Q: What does r2SCAN give for Rb2MgCdF6 (Fm-3m)?
A: The cell volume per atom is 15.1 Å3/atom.

Task: estimate the PBEsol result for LaS2 (C2/m).
Answer: lowest q = 0 optical phonon frequency ν$_{opt}$ (minus sign if imaginary) 70.53 cm-1, ⟨ε$_∞$⟩ 7.608 and n$_∞$ (orientational average) 2.758

Q: What does r2SCAN give for CuSi (Immm) (P = 2.5 GPa)?
A: The d$_{max}$ from Cu to its first coordination shell is 2.729 angstrom and the volumetric change is -1.970 %.

Task: estimate the r2SCAN result for Cs$_2$SrCd$_2$S$_4$ (C2/m) (at the lattice parameters of Cs$_2$SrZn$_2$S$_4$).
Answer: lowest q = 0 optical phonon frequency ν$_{opt}$ (minus sign if imaginary) 50.25 cm-1, ⟨ε$_∞$⟩ 4.344 and n$_∞$ (orientational average) 2.084

Q: What does HSE06 give for Mg$_2$SO (Cmmm) (shear strain of +3.6% between the [010] and [100] directions)?
A: The computed lowest direct bandgap is 3.326 eV.

Task: estimate the Stillinger-Weber (force field) result for Hg$_2$Zn$_3$S$_2$Te$_3$ (R3m) (+1% isotropic strain within the (10$\bar{1}$0) plane).
Answer: strain energy per atom 1.545 meV atom⁻¹ and average in-plane stress (tensile positive) 0.915 GPa

Q: What does PET-MAD-S 1.6 (machine-learned potential) give for AgCuIn$_2$Te$_4$ (I$\bar{4}$) (P = 4 GPa)?
A: The lowest q = 0 optical phonon frequency ν$_{opt}$ (minus sign if imaginary) is 28.99 cm-1.

Task: estimate the rSCAN result for Y$_2$CoZnC (P4/mmm).
Answer: cell volume per atom 17.8 Å3/atom

Task: estimate the LDA result for Mg3CdHg2Se2Te4 (P1).
Answer: electron effective mass 0.08 m₀

Q: What does BKS (force field) give for pyrite-type SiO2 (Pa-3) (at 1.5 GPa) (remark: without LO-TO splitting)?
A: The top zone-centre optical mode is 1110 cm-1.
In experiments on SiO2 (rutile (stishovite), P42/mnm) at ambient pressure, the highest zone-centre phonon is 967 cm⁻¹ (Raman scattering).

Q: What does HISS+SOC give for CsBrF$_6$ (R$\bar{3}$m) ((11$\bar{2}$0) in-plane biaxial strain of +2.25%, no out-of-plane cell relaxation)?
A: The lowest q = 0 optical phonon frequency ν$_{opt}$ (minus sign if imaginary) is -30.24 cm-1.

Task: estimate the PBEsol result for Ni$_2$PtAg$_3$Bi$_6$ (R$\bar{3}$) (-0.5% isotropic strain within the (0001) plane) (remark: without LO-TO splitting).
Answer: top zone-centre optical mode 170 cm-1

Task: estimate the PET-MAD-S 1.6 (machine-learned potential) result for Sc$_3$As$_2$S (Immm) (-3% isotropic strain within the (100) plane).
Answer: lowest q = 0 optical phonon frequency ν$_{opt}$ (minus sign if imaginary) 109.6 cm-1

Q: What does PET-OMat-S (machine-learned potential) give for ScIrGa$_2$ (Cmcm) (-1.5% axial strain in the [010] direction)?
A: The strain energy per atom is 1.458 meV atom⁻¹ and the uniaxial normal stress (compression negative) is -1.725 GPa.

Q: What does HSE06 give for Ca2MgF6 (I4/mmm)?
A: The computed lowest direct bandgap is 8.784 eV.

Task: estimate the r2SCAN result for BrCs2IORb2 (I4mm).
Answer: electron effective mass 0.38 m₀